Calculated properties

Calculations on MgB$_2$C$_2$ [Pnnm] with HSE06 yield a calculated band gap of 2.2 eV.
Calculations on ZrLaSbO$_6$(11$\bar{2}$0) [P312] (thickness t = 8.1 Å) with HSE06 yield a calculated band gap of 4.3 eV.
With LAK, we obtain for Al$_3$Co$_4$SiGe$_4$ [I$\bar{4}$2m] a calculated band gap of 0.0 eV.
Calculations on tin sesquioxide [R$\bar{3}$] with vdW-DF yield a calculated band gap of 2.4 eV.
With HSE06, we obtain for AlMo$_4$S$_8$(001) [I$\bar{4}$m2] (thickness t = 9.7 Å) a calculated band gap of 0.7 eV.
With HSE06, we obtain for Rh$_2$Ru(11$\bar{2}$0) [P$\bar{3}$m1] (thickness t = 4.0 Å) a calculated band gap of 0.0 eV.
Calculations on fergusonite samarium niobate with r2SCAN yield a calculated band gap of 0.9 eV. In the lab, it shows a band gap of 4.95 eV (monoclinic fergusonite, powder, UV-vis diffuse reflectance).
Calculations on the (001) surface of Ti3Nb2 [I4/mmm] (21.8 Å film) with rev-vdW-DF2 yield a calculated band gap of 0.0 eV.
With HSE06, we obtain for the (101) surface of PtAu5Ag4 [P4/mmm] (11.3 Å film) a calculated band gap of 0.0 eV.
Calculations on SrCaNi4F12 [C2/m] with DD-RSH-CAM yield a calculated band gap of 11.1 eV.
With r2SCAN+D3(BJ)-ATM, we obtain for BeLiN [P2$_1$/c] a calculated band gap of 3.2 eV.
Calculations on TaIr5 [Cmmm] with HSE12s yield a calculated band gap of 0.0 eV.
Calculations on CsRbInBiI6 [R3] with AM05 yield a calculated band gap of 0.6 eV.
Calculations on AuRhMg$_2$(110) [P4/mmm] (thickness t = 13.7 Å) with r2SCAN+D3(BJ)-ATM yield a calculated band gap of 0.0 eV.
Calculations on ZrNb2C2 [Immm] with rVV10 yield a calculated band gap of 0.0 eV.
With HSE06, we obtain for In$_5$Ag$_4$ [C2/m] a calculated band gap of 0.0 eV.
With r2SCAN, we obtain for Cu$_3$NiPt(110) [Imm2] (thickness t = 6.3 Å) a calculated band gap of 0.0 eV.
With r2SCAN, we obtain for the (100) surface of Hf2CN [P4/nmm] (8.0 Å film) a calculated band gap of 0.0 eV.
With r2SCAN+D3(BJ)+SOC, we obtain for SnIn$_4$Te$_5$(100) [I4/mmm] (thickness t = 8.8 Å) a calculated band gap of 0.0 eV.
Calculations on Cs₂ZnSi [Cmcm] with r2SCAN yield a calculated band gap of 0.8 eV.
With r2SCAN, we obtain for a (110) film of ZnIr$_4$Fe (ca. 8 Å thick, outermost iron exchanged for manganese) a calculated band gap of 0.0 eV.
Calculations on FeNi6 [R-3] with GAM yield a calculated band gap of 0.0 eV.
Calculations on NaRbO(100) [P4/nmm] (thickness t = 10.1 Å) with HSE06 yield a calculated band gap of 1.9 eV.
With r2SCAN, we obtain for MoTi$_3$C$_4$(100) [I4/mmm] (thickness t = 10.7 Å) a calculated band gap of 0.0 eV.
With r2SCAN, we obtain for GaSc$_3$N$_4$ [C2/m] a calculated band gap of 1.0 eV.
Calculations on CdMgSSe [Cm] with LDA yield a calculated band gap of 1.3 eV.
With HSE06, we obtain for In$_6$Ag$_3$Ba$_2$ [P$\bar{6}$2m] a calculated band gap of 0.0 eV.
Calculations on LiKS(100) [P4/nmm] (thickness t = 8.5 Å) with TM yield a calculated band gap of 2.2 eV.
With HSE06, we obtain for HfZnN$_2$(110) [I$\bar{4}$2d] (thickness t = 6.6 Å) a calculated band gap of 2.1 eV.
With HSE06, we obtain for InPt$_2$Sr$_2$(100) [C2/c] (thickness t = 19.9 Å) a calculated band gap of 0.0 eV.
With DSH, we obtain for Ga$_6$P$_5$As [C2] a calculated band gap of 2.2 eV.
With r2SCAN, we obtain for Al$_3$Cu$_2$Rh [P4/mmm] a calculated band gap of 0.0 eV.